AlGaSSe2 in Imm2
functional: hybrid DFT (HSE06)
total-energy difference E − E(ordered Pmm2): 0.169 meV atom⁻¹

orthorhombic MnFe$_3$ in Pmma
functional: DFT (LDA)
remark: doubtful: it includes the strain energy of another functional's geometry
E$_f$: 0.06 eV/atom

tetragonal ScNb$_4$Fe$_5$ in P4/mmm, -1.2% strain applied along the [100] axis
functional: SevenNet-l3i5 (machine-learned potential)
average volume per atom: 14.6 Å³ per atom

Nb2RuAg3 in P63/mmc
functional: hybrid DFT (HSE06)
C$_{33}$: 224.4 GPa
C$_{44}$: 36.63 GPa
VRH Poisson's ratio: 0.420
speed of sound (longitudinal, polycrystalline): 4.475 km s⁻¹
v$_t$ (polycrystal): 1.662 km s⁻¹
Debye temperature from elastic constants: 217.8 K

tetragonal RhTi$_4$Al$_5$ in P4/mmm
functional: r2SCAN+SOC
E$_f$: -0.58 eV/atom

monoclinic Bi$_2$TaAsO$_8$ in P2/c
functional: DFT (r2SCAN)
conduction-band effective mass: 0.76 mₑ

Mg3PtGa3Ge2 in P-62m
functional: WC
D(E) averaged from about 0.2 eV below to about 0.2 eV above E$_F$: 0.172 states/eV per atom

monoclinic CuAgSi$_4$As$_6$ in Cm
functional: SevenNet-0 (machine-learned potential)
incompressibility: 61 GPa

GaPdMn2N in P4/mmm
functional: PBEsol+DMFT
remark: not the ground state
computed bandgap: 0.00 eV

rhombohedral Ca$_3$NiMnO$_6$ in R$\bar{3}$c, (11$\bar{2}$0)-plane biaxial strain: -3.6%, cell clamped out of plane
functional: DFT (r2SCAN)
remark: not the ground state
maximum local spin moment: 2.699 μB
median optical transition energy: 7.239 eV
strain energy per atom: 35.95 meV atom⁻¹
mean biaxial stress (tension positive): -14.76 GPa
experiment: unstrained Ca3NiMnO6 (R-3c): ordered moment = 2.2 μB (for Mn, neutron powder diffraction)

cubic YbCu$_2$ in Fd$\bar{3}$m
functional: DFT (r2SCAN)
remark: doubtful: two programs disagree under PBEsol
D(E) averaged from about 0.2 eV below to about 0.2 eV above E$_F$: 0.671 states/eV per atom

Nd2FeIrO6 in P4/mmm
functional: PET-OMat-S (machine-learned potential)
remark: without LO-TO splitting
ω$_{max}$(Γ): 773 1/cm

monoclinic La$_2$AgAs$_2$O in C2/m
functional: SevenNet-0 (machine-learned potential)
remark: doubtful: it relaxed to a cell whose proportions differ from the given one's by over 8%
incompressibility: 65 GPa

tetragonal Co$_6$InSb in P4/mmm
functional: PBEsol+DMFT
maximum PM-phase persistent d-shell moment: 1.282 μB
highest instantaneous on-site magnetic moment of the d electrons: 1.732 μB
quasiparticle mass renormalisation: 3.470

LiNbO3-type ZnGeO$_3$ in R3c, biaxially strained by -0.8% in the (11$\bar{2}$0) plane
functional: PET-OMat-S (machine-learned potential)
average volume per atom: 9.8 Å³ per atom

trigonal Co$_5$Ge in P$\bar{3}$m1
functional: DFT (r2SCAN)
E$_f$: -0.02 eV/atom

tetragonal Cr$_3$FeS$_4$ in I$\bar{4}$2m
functional: MACE-MPA-0 (machine-learned potential)
lowest Γ-point phonon frequency excluding acoustic modes (imaginary reported as negative): 37.26 1/cm

hexagonal TaSnSe$_2$ in P6$_3$/mmc
functional: hybrid DFT (HSE06)
C$_{33}$: 166.5 GPa
C$_{44}$: 9.21 GPa
VRH Poisson's ratio: 0.316

tetragonal Cr$_2$B
functional: MACE-MPA-0 (machine-learned potential)
average volume per atom: 9.4 Å³ per atom
experiment: volume = 9.67 Å³/atom (diffraction)

hexagonal VMoP$_2$ in P$\bar{6}$m2
functional: DFT-PBEsol
computed bandgap: 0.00 eV

AgF, 2D form, under an in-plane biaxial strain of +2%
functional: hybrid DFT (HSE06)
computed bandgap: 1.86 eV

ZnSiPSb in Cc
functional: DFT-PBEsol
ρ: 4.540 g/cm3
average nearest-neighbor distance ⟨d$_{NN}$⟩: 2.366 Å
lattice parameter along the a axis: 8.064 Å
unit-cell parameter b: 8.066 Å
lattice parameter c: 6.772 Å
lattice angle β of the conventional cell: 125.2 °

rhombohedral MnTiCl$_6$ in R$\bar{3}$, strained +2.25% in shear between [11$\bar{2}$0] and [0001]
functional: DFT (LDA)
maximum local spin moment: 4.219 μB
strain energy per atom: 1.081 meV atom⁻¹
τ: 0.762 GPa

HfO2 in P42/nmc, +1.6% uniaxial strain along [110], other dimensions held
functional: HSE12
computed bandgap: 6.74 eV
experiment: unstrained HfO2 (amorphous): band gap = 5.7 eV (electron energy loss spectroscopy)

Ti4VIn3 in I4/mmm, +2% uniaxial strain along [100]
functional: PET-OMAD-S (machine-learned potential)
uniaxial tensile stress (negative in compression): 0.563 GPa

tetragonal Sc$_4$ZrAg$_5$ in P4/mmm
functional: DFT-PBEsol
average volume per atom: 19.4 Å³ per atom

monoclinic Sc$_6$SnTe$_4$S in C2/m
functional: PET-MAD-S 1.6 (machine-learned potential)
E$_f$: -1.35 eV/atom

monoclinic PbCrF$_4$ in C2/m
functional: PBEsol+DMFT
maximum PM-phase persistent d-shell moment: 3.927 μB
highest instantaneous on-site magnetic moment of the d electrons: 3.956 μB

tetragonal Na$_2$Li$_2$SeTe in P4mm
functional: SevenNet-0 (machine-learned potential)
incompressibility: 24 GPa

trigonal La$_2$Au$_6$Al in P$\bar{3}$m1
functional: hybrid DFT (HSE06)
incompressibility: 94 GPa

triclinic Co$_8$P$_8$Te$_5$Se$_3$ in P1, biaxially strained by -1% in the (001) plane
functional: hybrid DFT (HSE06)
average volume per atom: 15.6 Å³ per atom

monoclinic Cu$_2$Sn$_3$GeTe$_6$ in C2/m
functional: PET-OMAD-S (machine-learned potential)
incompressibility: 57 GPa